Calculated properties

Cs$_{8}$W$_{3}$TeO$_{16}$ [Pm] by r2SCAN → V/N 23.6 Å³/atom
Cu$_{2}$W$_{2}$O$_{7}$ [P-1] by r2SCAN → V/N 13.5 Å³/atom
ordered Ba$_{0.5}$Ca$_{0.5}$Be$_{2}$N$_{2}$ [P4/nbm] by r2SCAN → V/N 11.9 Å³/atom
NaTi6O11 [C2/m] by r2SCAN → V/N 12.0 Å³/atom
Ge2SeS [R3m] by r2SCAN+rVV10 → V/N 22.4 Å³/atom
Ca2Pd7Al [P4/mmm] by r2SCAN → V/N 16.5 Å³/atom
pyrochlore Dy$_{2}$Pt$_{2}$O$_{7}$ by r2SCAN → V/N 12.0 Å³/atom
Mg$_{7}$MnScGa$_{8}$Al$_{7}$O$_{32}$ [P1] by r2SCAN → V/N 9.9 Å³/atom
Ba$_{3}$LaBC$_{25}$F$_{5}$ [P3] by r2SCAN → V/N 11.7 Å³/atom
kesterite Cu$_{2}$BeSnS$_{4}$ by r2SCAN → V/N 18.4 Å³/atom
Cs2TeBrClF4 [P-1] by r2SCAN → V/N 28.1 Å³/atom
BaCuAl [P2$_{1}$3] by r2SCAN → V/N 26.6 Å³/atom
CaNdAlO4 [P4/nmm] by HSE06 → V/N 11.8 Å³/atom
Ni3In [P63/mmc] by r2SCAN → V/N 12.7 Å³/atom
ScCoGa$_{5}$ [P4/mmm] by r2SCAN → V/N 15.8 Å³/atom
AuI [P3$_{2}$21] by r2SCAN → V/N 36.5 Å³/atom; vs measured: AuI (P42/ncm): volume 32.48 Å³/atom (diffraction)